First-principles data

At the r²SCAN level, Ta2Zn2Ba4O11 in I4/mmm shows a volume of 14.3 Å^3/atom. In experiments on BaMgC2O6 (R-3m), the volume is 12.21 Å³/atom (diffraction). At the HSE level, norsethite BaMgC2O6 in R-3m shows a volume of 12.3 Å^3/atom.